First-principles data

| Compound | Symmetry | System | Functional | Remark | Result | measured |
|---|---|---|---|---|---|---|
| Nb₂Mo₄Co₃Ru₃ | No. 25 | periodic 2/2 multilayer | MACE-MPA-0 (machine-learned potential) | - | formation energy 0.2 eV/atom | - |
| HfZrTeSe | No. 6 | periodic 2/2 multilayer | r2SCAN meta-GGA | - | mean distance from Zr to its 8 nearest neighbours 2.962 Å; mean distance from Hf to its 8 nearest neighbours 2.936 Å | - |
| CaLaCu₂Si₂Ge₂ | No. 38 | periodic 1/1 multilayer | DFT-LDA | - | density of states within about 0.4 eV of the Fermi level 0.333 states/eV per atom | - |
| SrCuSi2 | Cmcm | - | MACE-MPA-0 (machine-learned potential) | - | formation energy -0.4 eV/atom | - |
| ScInAl₂Sb₄ | No. 156 | periodic 2/2 multilayer | r2SCAN meta-GGA | - | density of states within about 0.4 eV of the Fermi level 0.263 states/eV per atom | - |
| NaLaNiCuAs2 | P-6m2 | 2 + 2 superlattice | DFT (PBEsol) | - | elastic constant C33 49.63 GPa; elastic constant C44 30.22 GPa; Poisson's ratio (Hill average) 0.240; longitudinal speed of sound in a polycrystal 4.112 km/s; transverse speed of sound in a polycrystal 2.405 km/s; elastic Debye temperature 293.4 K | - |
| MoRuSi | No. 187 | - | r2SCAN meta-GGA | - | formation energy -0.3 eV/atom | - |
| CoIn₂ | No. 140 | - | r2SCAN meta-GGA | doubtful | volume 19 Å³/atom | CoIn2 (Fddd): volume 18.46 Å³/atom (diffraction) |
| Ba₂GaNbO₆ | No. 225 | - | HSE06 hybrid DFT | - | lattice constant a 8.043 Å; density 6.808 g/cm³; mean distance to the nearest neighbour 2.165 Å; mean distance from Ba to its 12 nearest neighbours 2.844 Å | - |
| Mn₂FeIr₂CoGa₂ | No. 115 | - | r2SCAN+rVV10 | - | net magnetic moment 1.4 μB/atom | - |
| ordered TaMo₁.₅W₁.₅ | No. 59 | periodic 2/2 multilayer | DFT (PBEsol) | - | calculated band gap 0.0 eV | - |
| PdRu | No. 187 | periodic 3/3 multilayer | r2SCAN meta-GGA | - | volume 14 Å³/atom | - |
| LaNi | P63/mmc | - | MACE-MPA-0 (machine-learned potential) | - | formation energy -0.3 eV/atom | LaNi (Cmcm): formation enthalpy -49.6 kJ/mol (298 K, high temperature calorimetry) |
| Cu₂CrSbTe₄ | No. 166 | periodic 1/1 multilayer | MACE-MPA-0 (machine-learned potential) | - | bulk modulus 35 GPa | - |
| Pt₃Cu₂ | No. 166 | - | r2SCAN meta-GGA | - | formation energy -0.1 eV/atom | - |
| Mg₂Ag₂AsP | No. 99 | periodic 1/1 multilayer | DFT (PBEsol) | - | shear modulus (Hill average) 31.52 GPa; Young's modulus (Hill average) 83.81 GPa; highest zone-centre vibration of the computed cell 294.9 cm⁻¹; Poisson's ratio (Hill average) 0.329; longitudinal speed of sound in a polycrystal 4.661 km/s; transverse speed of sound in a polycrystal 2.351 km/s | - |
| MgAl₂Se₄ | No. 82 | - | PET-OMAD-S (machine-learned potential) | - | bulk modulus 35 GPa | - |
| RhPtAg | P2/m | 1 + 1 superlattice | PBEsol+DMFT | - | calculated band gap 0.0 eV | - |
| ZrCuGeP | No. 129 | - | PET-OMAD-S (machine-learned potential) | - | volume 15 Å³/atom | - |
| Sc4Ru2LiCu | P4/mmm | 1 + 1 superlattice | HSE06 hybrid DFT | - | density of states within about 0.4 eV of the Fermi level 0.497 states/eV per atom | - |
| SnAt₂ | - | nanosheet | rVV10 | - | electron affinity 4.1 eV | - |
| VPd₂ | No. 71 | - | PBEsol+DMFT | - | largest lasting moment of a d shell in the paramagnet 0.637 μB; largest instantaneous moment of a d shell 2.100 μB; mass enhancement of the quasiparticles 1.492 | - |
| CsNiS₂ | No. 166 | - | PET-OMat-S (machine-learned potential) | - | formation energy -0.4 eV/atom | - |
| TiSnO₄ | No. 13 | periodic 1/1 multilayer | DFT (PBEsol) | - | median energy of the optical transitions 6.154 eV | - |
| K2RuI6 | Fm-3m | - | r2SCAN meta-GGA | - | net magnetic moment 0.2 μB/atom | - |
| SrLiBiTe3 | P21/m | - | DFT (PBEsol) | - | mean electron effective mass 0.19 m_e | - |
| Nb₆CoRh | No. 200 | periodic 1/1 multilayer | DFT-LDA | - | density of states within about 0.4 eV of the Fermi level 0.997 states/eV per atom | - |
| ScPtPdZn | No. 119 | - | MACE-MPA-0 (machine-learned potential) | - | volume 16 Å³/atom | - |
| HfTiZr2Ta4Ge4 | P4mm | 1 + 1 superlattice | DFT (PBEsol) | - | density of states within about 0.4 eV of the Fermi level 0.529 states/eV per atom | - |
| HfTiZnN | No. 13 | periodic 2/2 multilayer | PET-OMAD-S (machine-learned potential) | - | shear modulus (Hill average) 80.12 GPa; Young's modulus (Hill average) 202.0 GPa; Poisson's ratio (Hill average) 0.260; longitudinal speed of sound in a polycrystal 5.185 km/s; transverse speed of sound in a polycrystal 2.951 km/s; elastic Debye temperature 407.2 K | - |
| CsKRbAu₃As₂ | No. 160 | periodic 1/1 multilayer | HSE06 hybrid DFT | - | calculated band gap 1.8 eV | - |
| LaRuIrAsSi | No. 99 | periodic 1/1 multilayer | HSE06 hybrid DFT | - | calculated band gap 0.0 eV | - |